Simulation summary

GW (G0W0 from HSE06) predicts that Ge4SeTe3 in Cm (+1.8% shear strain between [010] and [001]) has a calculated bandgap of 0.53 eV.
r2SCAN predicts that ordered Rb2K0.5Na0.5Bi in P-6m2 (remark: doubtful: the gap is so narrow that the bands may be inverted) has a hole effective mass (harmonic mean over directions) of 1.306 m0.
PET-OMAD-S (machine-learned potential) predicts that Ti2NbAl5 in I4/mmm has a mean atomic volume of 15.6 A^3/atom.
SevenNet-l3i5 (machine-learned potential) gives Ge4 Li1 Ti1 Zr4 in P4/m a Hill-averaged shear modulus G_H of 50.76 GPa, a VRH Young's modulus of 132.6 GPa, a c11 of 162.0 GPa, a c12 of 75.62 GPa, a c13 of 93.32 GPa and a c33 of 184.2 GPa.
v2-sregTM predicts that Fe1 Nb1 Pd4 in Cmmm has an electronic DOS in a window of about ±0.4 eV centered on the Fermi energy of 0.644 states/eV per atom and a maximum local spin moment of 2.481 μ_B.
rev-vdW-DF2 gives C28H14Cl2N4 in P-1 (+0.75% biaxial strain parallel to (001)) an E(ε) − E(0) of 0.053 meV per atom and a ⟨σ_∥⟩ (tension positive) of 0.134 GPa.
HSE06+D3(BJ) predicts that C10H12Br2CuN4O2 in P-1 (pressurized to 4 GPa) has a magnetic moment per atom of 0.03 μ_B/atom.
PBEsol predicts that Hf3Co2Ni2Si5 in Pmm2 (at 8 GPa) has an electronic DOS in a window of about ±0.4 eV centered on the Fermi energy of 0.582 states/eV per atom.
PBEsol predicts that Ba3 O9 Y4 in R3 has a calculated bandgap of 3.43 eV. Experimentally, Ba3 O9 Y4 (R3) has a band gap of 5.59 eV (powder, diffuse reflectance).
PBEsol predicts that AcAgSeO6 in P312 (on the lattice of AcAgTeO6) has an electronic DOS in a window of about ±0.2 eV centered on the Fermi energy of 0.909 states/eV per atom.
LDA predicts that Cl1 Se1 Y1 in Pmmn has a mean atomic volume of 26.7 A^3/atom.
PBEsol gives Al1 In2 O6 Ru1 in R-3 an electronic DOS in a window of about ±0.2 eV centered on the Fermi energy of 0.404 states/eV per atom, a spin polarisation near the Fermi level of -95.04 % and a maximum local spin moment of 0.763 μ_B.